Calculated properties

At the r2SCAN+rVV10 level, monoclinic RhTeCl [C2/m, no. 12] shows a one-dimensional rms displacement of Rh atoms at 0 K of 0.036 Å, a one-dimensional rms displacement of Te atoms at 0 K of 0.035 Å and a one-dimensional rms displacement of Cl atoms at 0 K of 0.054 Å.
At the r2SCAN+SOC level, CB electrons in tetragonal K5La4Si4O16F [I-4, no. 82] (remark: The electrons are so heavy that they may hop rather than move in bands, which the calculation assumes) shows a (PF/τ)_max (300 K) of 1.1 ×10¹⁰ W/(m K² s), a (PF/τ)_max (600 K) of 0.74 ×10¹⁰ W/(m K² s) and a (PF/τ)_max (900 K) of 0.57 ×10¹⁰ W/(m K² s).
At the r2SCAN level, Ca2(AsO4)Cl [Pbcm] shows a dimensionless Fröhlich coupling strength for electrons of 2.71, a polaron binding energy for electrons of 142 meV, an effective mass of the electron polaron of 0.88 m_e, a Fröhlich polaron coupling constant for holes of 6.91 and a mean LO phonon frequency ω_LO of 50 meV.
According to HSE06+SOC, CB electrons in monoclinic Sr4Cu2O7 [P2_1/c, no. 14] has a (PF/τ)_max (300 K) of 8.6 ×10¹⁰ W/(m K² s), a (PF/τ)_max (600 K) of 9.3 ×10¹⁰ W/(m K² s) and a (PF/τ)_max (900 K) of 7.8 ×10¹⁰ W/(m K² s).
According to r2SCAN+U, MnFe3O5 [Cmcm] (at 600 K) has a median mean free path of heat-carrying phonons of 5.4 nm, a median group velocity v_g of the heat carriers of 3.3 km/s and a median heat-carrier lifetime of 1.5 ps.
At the r2SCAN level, orthorhombic Na2S5 (disodium pentasulfide) [Pnma, no. 62] shows a Na-projected ⟨ω_ph⟩ of 142 cm-1 and a S-projected ⟨ω_ph⟩ of 221 cm-1.
At the HSE06+SOC level, holes in alpha-tantalum oxide phosphate shows a Seebeck coefficient α for a doping density of 1e+18/cm³ at 300 K of 729 uV/K, a Seebeck coefficient α for a doping density of 1e+19/cm³ at 300 K of 531 uV/K, a Seebeck coefficient α for a doping density of 1e+20/cm³ at 300 K of 334 uV/K and a Seebeck coefficient α for a doping density of 1e+21/cm³ at 300 K of 146 uV/K.
According to r2SCAN+SOC, holes in trigonal CdSb2O6 [P-31m, no. 162] has a Seebeck coefficient α for a doping density of 1e+18/cm³ at 600 K of 869 uV/K, a Seebeck coefficient α for a doping density of 1e+19/cm³ at 600 K of 671 uV/K, a Seebeck coefficient α for a doping density of 1e+20/cm³ at 600 K of 473 uV/K and a Seebeck coefficient α for a doping density of 1e+21/cm³ at 600 K of 276 uV/K.
According to r2SCAN+SOC, holes in SrAg2GeSe2S2 [C2] (remark: The undoped crystal's own electrons and holes change the coefficient by 10 μV/K or more up to 10¹⁸ per cm³ at 900 K, and the second set's often at heavier doping and lower temperature too. Those values hang on the gap, and on giving electrons and holes the same relaxation time. r2SCAN usually makes a gap too narrow. HSE06 gives these bands a gap of 1.09 eV) has a (PF/τ)_max (300 K) of 2.9 ×10¹⁰ W/(m K² s), a (PF/τ)_max (600 K) of 8.0 ×10¹⁰ W/(m K² s) and a (PF/τ)_max (900 K) of 14 ×10¹⁰ W/(m K² s).
Experimentally, GeO2 (P42/mnm) has an electronic permittivity of 4.1 (in the basal plane). Experimentally, GeO2 (amorphous) has a refractive index of 1.603 (at 656 nm). Experimentally, GeO2 (hexagonal, P3121) has a size of the birefringence of 0.04. At the HSE06 level, orthorhombic GeO2 (germanium(IV) oxide) [Ama2, no. 40] shows a high-frequency dielectric constant ε_∞ of 2.50, a refractive index (RI) of 1.58, a birefringence magnitude of 0.008, an electronic zero-frequency reflectivity R(0) of 0.051 and an electronic dipole polarizability of 3.89 Å³ per formula unit.
According to r2SCAN+U, cobalt(II) chromite spinel has a one-dimensional rms displacement of Co atoms at 298 K of 0.066 Å, a one-dimensional rms displacement of Cr atoms at 298 K of 0.055 Å and a one-dimensional rms displacement of O atoms at 298 K of 0.065 Å.
According to r2SCAN+U, monoclinic lanthanum nickel manganese oxide (evaluated at temperature T = 300 K) has a frequency at 50% cumulative lattice thermal conductivity for 100 nm grains of 73 cm-1 and a frequency at 90% cumulative lattice thermal conductivity for 100 nm grains of 271 cm-1.